{"formula": "trigonal Sn2PtS5Se", "sg": "P3m1, #156", "case": "-0.5% uniaxial strain along [0001]", "xc": "PBE+D3(BJ)", "mean electron effective mass [m_e]": 0.37}
{"formula": "Fe5Co4Ni", "sg": "R-3m", "xc": "GGA-PBEsol", "largest spin moment on one atom [μB]": 2.685}
{"formula": "B2 AlNi", "sg": "Pm-3m, #221", "case": "+4.5% biaxial strain in the (111) plane, other dimensions held", "xc": "GGA-PBEsol", "calculated band gap [eV]": 0.00, "lab value": "unstrained AlNi (CsCl structure, Pm-3m): band gap 0 eV (metallic, no gap)"}
{"formula": "simple cubic antimony", "xc": "WC", "mean Fermi velocity [10⁵ m/s]": 16.18}
{"formula": "cubic perovskite PbSnO3", "sg": "Pm-3m", "case": "at 2 GPa", "xc": "revTPSS", "volume [Å³/atom]": 13.4, "lab value": "PbSnO3 (Fd-3m) at ambient pressure: volume 15.39 Å³/atom (diffraction)"}
{"formula": "cubic strontium indium niobium oxide Sr2InNbO6", "sg": "Fm-3m, #225", "xc": "GGA-PBEsol", "remark": "doubtful", "mean electron effective mass [m_e]": 2.53}
{"formula": "tetragonal Cu2PbNP", "sg": "P4/mmm, #123", "xc": "PET-OMat-S (machine-learned potential)", "shear modulus (Hill average) [GPa]": 16.73, "Young's modulus (Hill average) [GPa]": 47.01, "elastic constant C11 [GPa]": 213.2, "elastic constant C12 [GPa]": 107.9, "elastic constant C13 [GPa]": 43.26, "elastic constant C33 [GPa]": 70.84}
{"formula": "tetragonal Ni-Ag-Cu compound NiAg2Cu4", "sg": "I4mm, #107", "case": "-1.5% biaxial strain in the (001) plane", "xc": "PET-OMat-S (machine-learned potential)", "volume [Å³/atom]": 13.3}